Simulation summary

W3Pt6Co2Cu in No. 65 | GGA-PBEsol | density of states within about 0.4 eV of the Fermi level 0.872 states/eV per atom | spin polarisation near the Fermi level -44.26 % | shear modulus (Hill average) 130.8 GPa | Young's modulus (Hill average) 336.7 GPa | highest zone-centre vibration of the computed cell 240.0 cm⁻¹ | largest spin moment on one atom 1.881 μB
Si4CGe3 in No. 156 | PET-OMAD-S (machine-learned potential) (remark: without LO-TO splitting) | top optical phonon 710 cm⁻¹
Hf3Ru6In2Ga in Immm | GGA-PBEsol | density of states within about 0.4 eV of the Fermi level 0.920 states/eV per atom | shear modulus (Hill average) 84.98 GPa | Young's modulus (Hill average) 224.2 GPa | highest zone-centre vibration of the computed cell 215.6 cm⁻¹ | energy of mixing from HfRu2In and HfRu2Ga in the Fm-3m structure 5.935 meV/atom | Poisson's ratio (Hill average) 0.319
CuPd in P3m1 | rev-vdW-DF2 | volume 13.7 Å³ per atom [experimental value: CuPd (Pm-3m): volume 13.34 Å³/atom (diffraction)]
MnCo2Al in Fm-3m, -0.8% biaxial strain in the (001) plane | GGA-PBEsol | calculated band gap 0.00 eV
SrCu2Zn in R-3m | GGA-PBEsol | resistivity at 300 K 9.8 μΩ cm
BaB2GeO6 in No. 148, +1.5% [0001] uniaxial strain | r²SCAN | volume 11.8 Å³ per atom
Ta2RhAu in P4/mmm | r²SCAN | lattice constant a 2.813 Å | lattice constant c 4.113 Å | density 16.88 g/cm³ | mean distance to the nearest neighbour 2.813 Å | mean distance from Rh to its 12 nearest neighbours 2.845 Å | mean distance from Au to its 12 nearest neighbours 2.845 Å
β-TaNO in No. 14 | GGA-PBEsol | static permittivity 26.2
CaMgS2O8 in No. 164 | MACE-MPA-0 (machine-learned potential) | bulk modulus 69 GPa
ZnAl5 in No. 2 | GGA-PBEsol (remark: without LO-TO splitting) | top optical phonon 329 cm⁻¹
SrMgAuSiGe in No. 20 | r2SCAN+SOC | volume 21.0 Å³ per atom
MoVC in No. 11 | r2SCAN+SOC | volume 11.7 Å³ per atom
antiperovskite tetramanganese nitride in No. 221 | HSE03 | volume 13.6 Å³ per atom [experimental value: volume 11.57 Å³/atom (diffraction)]
PdPt2TeS4Se in No. 1 | r²SCAN | calculated band gap 0.00 eV
LiCdGaTe3 in Cm | GGA-PBEsol | volume 30.8 Å³ per atom